Computed values

With r²SCAN+rVV10, we obtain for Sr₂Bi₂S₅ [Pnma, No. 62] an atomic volume of 26.0 Å3/atom.
Calculations on MgHgTe2 [R3m] with HSE06 yield a calculated minimum vertical gap between the valence and conduction bands of 0.98 eV.
Calculations on TlCuMnS₂ [I4̄m2, No. 119] with r2SCAN yield an atomic volume of 20.6 Å3/atom.
With r²SCAN+rVV10, we obtain for CoNb₃S₆ [P6₃22, No. 182] an atomic volume of 17.2 Å3/atom.
Calculations on a (101̄0) slab of Fe₃Al₂Ge [P6₃/mmc, No. 194] with r2SCAN yield an electron work function of 4.61 eV.
Calculations on the (10-1) surface of LiNi3AlO5 [C2/m] with r²SCAN+U yield a surface formation energy of 1.17 J/m².
Calculations on NaPtPb₂ [Cmcm, No. 63] with r2SCAN yield a theoretical density of 10.54 g/cc, an E_hull (compound itself excluded from the hull) of -43 meV/atom, a cohesive energy of 3.44 eV/atom and a density of states at the Fermi level of 0.34 per eV per atom.
Calculations on Rb6Li2MnW6O24·12H2O [R-3m] with r²SCAN+U+rVV10 yield a calculated minimum vertical gap between the valence and conduction bands of 3.13 eV.
Calculations on NaMn3Se6 [P-3m1] with r²SCAN+DMFT at 600 K with a fixed double counting yield a spectral weight on magnetic ions normalised to the total at the poorer edge of the DMFT energy gap, assigned 0 if there is no gap or a broad band sets it of 0.00 %.
Calculations on Tc₂Co₃Al [Cmmm, No. 65] with r2SCAN yield a calculated VBM–CBM gap of 0.00 eV.
With r2SCAN, we obtain for zinc blende GaN a theoretical density of 6.09 g/cc, an E_hull (compound itself excluded from the hull) of 7 meV/atom and a cohesive energy of 4.43 eV/atom. As measured, it has a density of 6.095 g/cm³ (zincblende). As measured, GaN (P63mc) has a cohesive energy of 901 kJ/mol (heats of formation).
With rev-vdW-DF2, we obtain for GeSe₂ [Ibam, No. 72] a chain–chain binding energy E_bind of 130 meV/Å and an energy of the isolated chain relative to the most stable bulk phase of 165.4 meV/Å.
Calculations on VO(OH)₂ [C2/c, No. 15] with r²SCAN+U+rVV10 yield a theoretical density of 3.35 g/cc and an E_hull (compound itself excluded from the hull) of -3 meV/atom. In the lab, it shows a density of 3.24 g/cm³ (duttonite, calculated from X-ray cell).
Calculations on VO [Pmmn, No. 59] (transition: Néel) with HSE06 fit to orders yield a MFA antiferromagnetic ordering temperature T_N by total-energy mapping with the HSE06 hybrid functional of 1183 K, a θCW (HSE06, fit to magnetic configurations) of -2323 K, a magnon band width W_mag (HSE06 fit to spin configurations) of 230 meV and a HSE06 magnon velocity vm by the energy-mapping method of 64.0 km/s.
With r²SCAN+rVV10, we obtain for a (010) slab of ABW-type LiZnPO₄·H₂O a surface formation energy of 0.61 J/m².
With r2SCAN, we obtain for LiNbO3-type MgSnO₃ a theoretical density of 5.70 g/cc and a cohesive energy of 5.01 eV/atom.
Calculations on zinc-blende CoO [F-43m] with r2SCAN yield a ΔEf of -1.13 eV/atom. Experimentally, CoO (cubic, Fm-3m) has a formation enthalpy of -239.3 kJ/mol (298 K).
With r2SCAN, we obtain for a (201) slab of YTa₃C₄ [Cmmm, No. 65] a surface formation energy of 1.40 J/m².
With r2SCAN, we obtain for MnIrO₄ [I4₁md, No. 109] a highest magnetic moment on any atom of 2.43 μ_B, a saturation magnetisation μ_0M_s of 0.00 T and an energetic preference for ferromagnetism over the lowest-lying alternative ordering of -30 meV per magnetic atom.
Calculations on a (001) slab of Zr₂₃S₃₂ [P1, No. 1] with r2SCAN yield a surface formation energy of 0.53 J/m².
With r2SCAN, we obtain for Ti₃Ir₃Al₂ [R3m, No. 160] a highest magnetic moment on any atom of 1.42 μ_B, a saturation magnetisation μ_0M_s of 0.00 T and an energetic preference for ferromagnetism over the lowest-lying alternative ordering of -8 meV per magnetic atom.
Calculations on a (110) slab of zinc blende MnTe with r2SCAN yield an ionization potential of 5.78 eV. Measurements on MnTe (P63mc) find an ionisation energy of 5 eV (film, UPS work function plus XPS valence-band maximum).
With r²SCANh, we obtain for Ti₂VO₄ [Fdd2, No. 43] a calculated VBM–CBM gap of 0.85 eV.
With r2SCAN, we obtain for a (21̄1̄3) slab of Co₂Sn₃S₃ [R3̄, No. 148] (non-spin-polarized) a surface formation energy of 0.98 J/m².